WC predicts that In1 O6 Ti3 [R3] has an average DOS within approximately ±0.2 eV of the Fermi level of 0.555 states/eV per atom, a spin polarization near E_F of 40.97 % and a max. atomic spin moment m_s of 0.698 μ_B.
GGA-PBE predicts that C1 N3 V4 [Cmmm] (on the lattice of Nb4CN3) has an average DOS within approximately ±0.2 eV of the Fermi level of 0.959 states/eV per atom and a spin polarization near E_F of 38.51 %.
revPBE gives hexagonal close-packed Ni an average DOS within approximately ±0.2 eV of the Fermi level of 2.074 states/eV per atom, a spin polarization near E_F of -83.80 % and a max. atomic spin moment m_s of 0.665 μ_B. Experimentally, Ni (fcc, Fm-3m) has an ordered moment of 0.6 μB (for Ni, 0 K, neutron diffraction).
GGA-PBEsol gives TiNbCu4 [Amm2] (-1% biaxial strain in the (001) plane) an average DOS within approximately ±0.2 eV of the Fermi level of 0.640 states/eV per atom, a strain energy per atom of 1.820 meV atom⁻¹ and an average in-plane stress (σ_xx + σ_yy)/2 (tensile > 0) of -2.053 GPa.
GGA-PBE gives W an average DOS within approximately ±0.2 eV of the Fermi level of 0.448 states/eV per atom, an average Fermi velocity of 7.875 10⁵ m/s, a Hill-averaged shear modulus G_H of 149.0 GPa, an aggregate Young's modulus Y (VRH) of 384.1 GPa, a c11 of 514.6 GPa and a c12 of 197.5 GPa. When W (Im-3m) is measured, the shear modulus is 158 GPa, the Young's modulus is 411 GPa (bcc), the C11 is 523.3 GPa (single crystal, 298 K) and the C12 is 205 GPa (cubic, single crystal, 298 K, adiabatic).
revPBE predicts that Ta2Co [I4/mcm] has an average DOS within approximately ±0.2 eV of the Fermi level of 0.878 states/eV per atom.
PW91 predicts that Ge1 Pt7 Si1 [P3m1] has an average DOS within approximately ±0.2 eV of the Fermi level of 0.490 states/eV per atom.
DFT-LDA predicts that ScAu2 [Fd-3m] has an average DOS within approximately ±0.2 eV of the Fermi level of 1.321 states/eV per atom.
DFT-LDA predicts that eta2-AlCu (+1.5% uniaxial strain along [001]) has an average DOS within approximately ±0.2 eV of the Fermi level of 0.202 states/eV per atom, a strain energy per atom of 1.431 meV atom⁻¹ and a uniaxial stress (tension positive) of 2.475 GPa.
GFN1-xTB (tight binding) gives a sheet of Nb1 S6 W1 Zr1 an average DOS within approximately ±0.2 eV of the Fermi level of 0.606 states/eV per atom.
GGA-PBE predicts that HfZrSi2 [Cmmm] (on the lattice of HfTiSi2) has an average DOS within approximately ±0.2 eV of the Fermi level of 0.411 states/eV per atom and an average Fermi velocity of 4.937 10⁵ m/s.
GGA-PBE predicts that Al2 Co1 Nb1 [I-4m2] has an average DOS within approximately ±0.2 eV of the Fermi level of 0.757 states/eV per atom and an average Fermi velocity of 2.718 10⁵ m/s.
GGA-PBEsol gives Mo3 N4 Nb1 [P-6m2] (-2% biaxial strain in the (10-10) plane) an average DOS within approximately ±0.2 eV of the Fermi level of 0.328 states/eV per atom, a strain energy per atom of 20.40 meV atom⁻¹ and an average in-plane stress (σ_xx + σ_yy)/2 (tensile > 0) of -16.58 GPa.
WC+SOC gives Te [Pm-3m] (-3% uniaxial strain along [110]) an average DOS within approximately ±0.2 eV of the Fermi level of 0.579 states/eV per atom and an average Fermi velocity of 14.16 10⁵ m/s.
GGA-PBEsol gives Ag1 Ga2 [I4/mmm] an average DOS within approximately ±0.2 eV of the Fermi level of 0.398 states/eV per atom and an average Fermi velocity of 10.92 10⁵ m/s.
DFT-LDA predicts that C15 ZrMo₂ [Fd-3m] (+1.6% biaxial strain in the (001) plane, other dimensions held) has an average DOS within approximately ±0.2 eV of the Fermi level of 0.550 states/eV per atom, a strain energy per atom of 12.79 meV atom⁻¹ and an average in-plane stress (σ_xx + σ_yy)/2 (tensile > 0) of 6.970 GPa.
GGA-PBE predicts that Nb1 P1 [P-6m2] has an average DOS within approximately ±0.2 eV of the Fermi level of 0.262 states/eV per atom and an average Fermi velocity of 3.096 10⁵ m/s.
GGA-PBE gives rocksalt NbC an average DOS within approximately ±0.2 eV of the Fermi level of 0.371 states/eV per atom, an average Fermi velocity of 8.029 10⁵ m/s, a Hill-averaged shear modulus G_H of 204.2 GPa, an aggregate Young's modulus Y (VRH) of 500.4 GPa, a c11 of 671.8 GPa and a c12 of 119.3 GPa. When it is measured, the shear modulus is 188 GPa (B1, 300 K), the Young's modulus is 580 GPa, the C11 is 620 GPa (rock salt, single crystal) and the C12 is 200 GPa (rock salt, single crystal).
GGA-PBEsol predicts that Ag5CuSn2 [Pmm2] (-1% biaxial strain in the (100) plane) has an average DOS within approximately ±0.2 eV of the Fermi level of 0.254 states/eV per atom, a strain energy per atom of 1.867 meV atom⁻¹ and an average in-plane stress (σ_xx + σ_yy)/2 (tensile > 0) of -1.679 GPa.
WC gives ordered Ge₀.₇₅Sn₀.₂₅ [P-4m2] (+2% biaxial strain in the (100) plane, other dimensions held) an average DOS within approximately ±0.2 eV of the Fermi level of 0.087 states/eV per atom.
GGA-PBEsol gives C1 Li6 Se1 [P-6m2] an average DOS within approximately ±0.2 eV of the Fermi level of 0.106 states/eV per atom.
r2SCAN+rVV10 predicts that Cr1 Pt1 Se4 [P-3m1] has an average DOS within approximately ±0.2 eV of the Fermi level of 0.311 states/eV per atom, a spin polarization near E_F of 37.12 % and a max. atomic spin moment m_s of 3.002 μ_B.
GGA-PBEsol gives C2 Ge3 Si3 Sn2 [R3m] (+1.2% biaxial strain in the (0001) plane) an average DOS within approximately ±0.2 eV of the Fermi level of 0.146 states/eV per atom, a strain energy per atom of 2.752 meV atom⁻¹ and an average in-plane stress (σ_xx + σ_yy)/2 (tensile > 0) of 1.979 GPa.
GGA-PBEsol gives Au2 Mn1 [I4/mmm] (+3% biaxial strain in the (001) plane, other dimensions held) an average DOS within approximately ±0.2 eV of the Fermi level of 0.349 states/eV per atom, an average Fermi velocity of 7.693 10⁵ m/s, a spin polarization near E_F of -7.51 %, a max. atomic spin moment m_s of 3.800 μ_B, a strain energy per atom of 25.18 meV atom⁻¹ and an average in-plane stress (σ_xx + σ_yy)/2 (tensile > 0) of 7.799 GPa. When unstrained Au2 Mn1 (I4/mmm) is measured, the ordered moment is 3.6 μB (powder, for Mn, 0 K, neutron diffraction).
r2SCAN meta-GGA predicts that a sheet of Hf1 S1 Te1 (on the lattice of ReSTe) has an average DOS within approximately ±0.2 eV of the Fermi level of 1.189 states/eV per atom.
LAK gives rutile WO2 [P42/mnm] an average DOS within approximately ±0.2 eV of the Fermi level of 0.256 states/eV per atom.
GGA-PBE predicts that Cr3FeSi4 [R3] (+1.2% biaxial strain in the (0001) plane) has an average DOS within approximately ±0.2 eV of the Fermi level of 0.733 states/eV per atom, a spin polarization near E_F of -9.77 %, a max. atomic spin moment m_s of 0.878 μ_B, a strain energy per atom of 4.131 meV atom⁻¹ and an average in-plane stress (σ_xx + σ_yy)/2 (tensile > 0) of 4.591 GPa.
DFT-LDA predicts that Au2 B2 C1 Lu1 [I4/mmm] has an average DOS within approximately ±0.2 eV of the Fermi level of 0.229 states/eV per atom.
SCAN predicts that orthorhombic RuB₂ (-1% uniaxial strain along [001]) has an average DOS within approximately ±0.2 eV of the Fermi level of 0.196 states/eV per atom.
LDA (VWN) gives purple plague (AuAl2) [Fm-3m] (+1% uniaxial strain along [111], other dimensions held) an average DOS within approximately ±0.2 eV of the Fermi level of 0.308 states/eV per atom and an average Fermi velocity of 10.85 10⁵ m/s.
LDA (VWN) gives Ga1 N2 Y1 [P4/mmm] (on the lattice of YInN2) (remark: doubtful) an average DOS within approximately ±0.2 eV of the Fermi level of 0.186 states/eV per atom.
GGA-PBE predicts that Ag1 Li1 [Pm-3m] (on the lattice of MgAg) has an average DOS within approximately ±0.2 eV of the Fermi level of 0.296 states/eV per atom, an average Fermi velocity of 10.08 10⁵ m/s, a direction-averaged Drude plasma frequency of 6.742 eV and a direction-averaged ρλ of 11.64 10⁻¹⁶ Ω m².